DFT results

HfZrPt₂Se₈ (C2/m, #12) by PET-MAD-S 1.6+D3(BJ) (machine-learned potential) → atomic volume 23.2 Å³ per atom
alpha-cristobalite silica by BKS (force field) → atomic volume 13.2 Å³ per atom [lab value: volume = 14.11 Å³/atom (10 K, diffraction)]
InScO3 (R3c) by DFT-PBEsol → atomic volume 12.1 Å³ per atom
fcc silver by DFT-PBE → atomic volume 17.8 Å³ per atom [lab value: volume = 17.05 Å³/atom (293 K, diffraction)]